First-principles data

crystal & symmetry & system & expt. & functional & remark & result \\
\hline
mercury cadmium oxide Hg3CdO4 & R-3m, no. 166 & - & - & r2SCAN+rVV10 & - & magnetization M 0.00 μB/atom \\
thulium iron oxide TmFeO3 & Pnma, no. 62 & (121) surface plane & - & r2SCAN+U & 4f levels left out & ionisation energy 6.16 eV \\
CdFe6In6SnO21 & P63/m, no. 176 & - & - & r2SCAN+U & - & maximum magnetic moment on an individual atom 3.88 μB; magnetization 0.00 T; energy of the lowest non-ferromagnetic order relative to the ferromagnetic state -162 meV per magnetic atom \\
hafnium manganese boride HfMnB4 & Cmmm, no. 65 & - & - & DFT (r2SCAN) & - & ρ 8.74 g/cm³; decomposition energy (negative if stable) 34 meV atom⁻¹; cohesive energy (E_coh) 6.40 eV/atom; density of states at the Fermi energy 0.24 per eV per atom \\
indium aluminum nitride InAlN2 & Pna21, no. 33 & (210) surface plane & - & DFT (r2SCAN) & - & specific surface energy 1.90 J m⁻² \\
vanadium germanide VGe & P213, no. 198 & (100) surface plane & - & DFT (r2SCAN) & - & specific surface energy 1.68 J m⁻² \\
LiV3Rh4Sb3Te & P-43m, no. 215 & - & - & DFT (r2SCAN) & - & maximum magnetic moment on an individual atom 1.57 μB; absolute value of the spin polarization at E_F 23 % \\
Sb3S4 & P21/m, no. 11 & - & - & r2SCAN+rVV10 & - & formation energy -0.19 eV/atom \\
scandium molybdenum fluoride ScMoF6 & Fm-3m, no. 225 & - & - & DFT (r2SCAN) & - & bulk elastic modulus 102 GPa \\
strontium copper technetium oxide Sr7Cu4Tc6O21 & C2/m, no. 12 & - & - & r2SCAN+U & - & maximum magnetic moment on an individual atom 1.48 μB; magnetization 0.00 T; energy of the lowest non-ferromagnetic order relative to the ferromagnetic state -419 meV per magnetic atom \\
niobium vanadium oxide Nb2VO3 & P4mm, no. 99 & - & - & DFT (r2SCAN) & the magnetic order is undecided & maximum magnetic moment on an individual atom 1.26 μB; magnetization 0.07 T; absolute value of the spin polarization at E_F 16 % \\
ScBrCl & P63mc, no. 186 & - & - & hybrid DFT (HSE06) & - & calculated smallest valence-to-conduction band separation at the same k-point 1.56 eV \\
ScTiSbO6 & P-31c, no. 163 & - & - & r2SCAN+rVV10 & - & formation energy -2.82 eV/atom \\
gamma-FeO(OH) & Cmc21 & - & - & r2SCAN+U+rVV10 & - & magnetization M 0.00 μB/atom \\
Cr2SiOSe4 & Pmma & - & - & r2SCAN+rVV10 & - & formation energy -0.89 eV/atom \\
Ge3N4 & Cmmm, no. 65 & - & Ge3N4 (Fd-3m): bulk modulus = 295 GPa (powder, high-pressure equation of state) & DFT (r2SCAN) & - & bulk elastic modulus 229 GPa \\